Calculated properties

DFT (r2SCAN) gives lithium hexafluorobismuthate (space group R3̄, no. 148) a volume of 13 Å³ per atom. Experimentally, it has a volume of 13.55 Å³/atom (diffraction).
DFT (PBEsol) gives Ga1 In1 O3 (space group R3̄, no. 148) (-2.4% equibiaxial strain in (0001)) a volume of 11 Å³ per atom. Measurements on unstrained Ga1 In1 O3 (P63/mmc) find a volume of 11.42 Å³/atom (diffraction).
DFT (PBEsol) gives cubic lead zirconate (space group Pm3̄m, no. 221) a volume of 14 Å³ per atom. Measurements on PbZrO3 (Pbam) find a volume of 14.25 Å³/atom (300 K, diffraction).
DFT (PBE) predicts that O2 Pb1 Sn1 (space group R3m, no. 160) has a volume of 19 Å³ per atom.
DFT (PBEsol) predicts that ScNbSn4 (space group I422) (-0.75% biaxial strain in the (110) plane) has a volume of 23 Å³ per atom.
DFT (PBE) predicts that C2 Nb1 V1 (space group Imma, no. 74) has a volume of 10 Å³ per atom.
r2SCAN+D3(BJ) gives CuPt-ordered InGaSb₂ (space group R3m, no. 160) a volume of 32 Å³ per atom.
PET-MAD-S 1.6 (machine-learned potential) predicts that Ge1 Si1 (space group P3m1, no. 156) (at p = 3 GPa) has a volume of 21 Å³ per atom.
DFT (PBEsol) predicts that Ni3 Pb1 S4 (space group Pmmm, no. 47) has a volume of 18 Å³ per atom.
GFN1-xTB (tight binding) gives tetragonal AgI (space group P4/nmm) (-1.5% biaxial strain in the (001) plane) (remark: doubtful: it relaxed to a cell whose proportions differ from the given one's by over 8%) a volume of 31 Å³ per atom. Measurements on unstrained AgI (P6mm) find a volume of 34.45 Å³/atom (diffraction).
DFT (r2SCAN) gives K3PS2Se2 (space group Fmm2) a volume of 30 Å³ per atom.
DFT (PBEsol) gives Ir1 Si2 Ti1 (space group P2₁/m, no. 11) (-1% equibiaxial strain in (001)) a volume of 14 Å³ per atom.
DFT-LDA gives nickel bromide (space group R3̄m, no. 166) (at p = 3 GPa) a volume of 20 Å³ per atom. In the lab, NiBr2 (R-3m) at ambient pressure shows a volume of 24.21 Å³/atom (diffraction).
EAM (force field) predicts that hexagonal close-packed rhenium (uniaxially strained by -0.8% along [11̄00]) has a volume of 15 Å³ per atom. In experiments on unstrained Re (P63/mmc), the volume is 14.71 Å³/atom (diffraction).
DFT (PBEsol) gives strontium subnitride (space group R3̄m, no. 166) (uniaxially strained by +1% along [0001]) a volume of 29 Å³ per atom.
DFT (r2SCAN) predicts that Ga4Br7 (space group R-3m) has a volume of 32 Å³ per atom.
DFT-LDA gives Ge1 H8 Pb1 (space group Amm2, no. 38) a volume of 9 Å³ per atom.
DFT (PBEsol) gives Ag7 Ca1 Hf1 Hg3 (space group Pm, no. 6) a volume of 19 Å³ per atom.
DFT-LDA predicts that RbC8 (space group P6/mmm) (-2% uniaxial strain along [0001]) has a volume of 13 Å³ per atom.
DFT (PBEsol) gives In1 Sn1 (space group P6₃/mmc, no. 194) a volume of 28 Å³ per atom.
DFT (PBEsol) predicts that Si2 Sr1 Zr1 (space group Amm2, no. 38) has a volume of 22 Å³ per atom.
PET-MAD-S 1.6 (machine-learned potential) predicts that pre-perovskite lead titanate (space group I4/m, no. 87) (+1.5% equibiaxial strain in (001)) has a volume of 15 Å³ per atom. In the lab, unstrained PbTiO3 (I4/m) shows a volume of 14.65 Å³/atom (293 K, diffraction).
PET-OMat-S (machine-learned potential) predicts that TaNbC2 (space group Pmm2) has a volume of 12 Å³ per atom.
SevenNet-0 (machine-learned potential) predicts that Ag6 Al3 Au5 (space group P3m1, no. 156) has a volume of 18 Å³ per atom.